Computed values

Compound & Space group & System & Functional & Result & observed \\
\hline
AgGaSSe & I2$_{1}$2$_{1}$2$_{1}$ & on the lattice of AgInSSe & GGA-PBEsol & calculated minimum vertical band gap 0.269 eV & AgGaSSe (alloy, I-42d): band gap 2.33 eV (nanostructure, UV-vis absorption edge extrapolation) \\
BaZn$_{2}$GaGe & I-4m2 & - & GGA-PBEsol & second-order elastic constant C$_{33}$ 86.63 GPa; second-order elastic constant C$_{44}$ 35.27 GPa; orientationally averaged unscreened plasma frequency 5.294 eV; unscreened plasma energy in the basal plane 5.941 eV; ħω_p,c 3.670 eV; direction-averaged ρλ 13.57 10⁻¹⁶ Ω m² & - \\